Computed values

With DFT-PBE, we obtain for TmNiSb in F-43m a computed electronic band gap of 0.0 eV. Experiment gives TmNiSb (F-43m) a band gap of 0.26 eV (polycrystal, 97% dense, Arrhenius fit of the intrinsic resistivity above 750 K). Calculations on Nb2SSe2Te in #156 (P3m1 chemical order, 19% hetero-pairs) with r2SCAN+D3(BJ) yield a density of states N(E) averaged over approximately EF ± 0.4 eV of 0.725 states/eV per atom and a relative energy taking the P3m1 atomic ordering with 8% unlike-species pairs as zero of 0.202 meV/atom. Calculations on Re6CdGeC2 in P4/mmm with DFT-PBEsol yield a heat of formation of 0.5 eV per atom. With DFT-r2SCAN, we obtain for YScGaN3 in #44 a computed electronic band gap of 1.4 eV. Calculations on AlInGa6Sb8 in F-43m (+3% biaxial strain in the (110) plane) with DFT-r2SCAN yield a computed electronic band gap of 0.0 eV. With DFT (LDA), we obtain for CoPt2NiSi2 in #166 a density of states N(E) averaged over approximately EF ± 0.2 eV of 0.770 states/eV per atom, a spin polarization near the Fermi level of -55.85 % and a maximum local spin moment of 1.506 μ_B. With rev-vdW-DF2, we obtain for α-GeTe in #160 an energy difference ΔE vs. the rock salt (B1) structure of -16.78 meV/atom. With PET-OMAD-S (machine-learned potential), we obtain for PtS in #131 an atomic volume of 18 Å3/atom. Experiment gives PtS (P42/mmc) a volume of 18.36 Å³/atom (diffraction).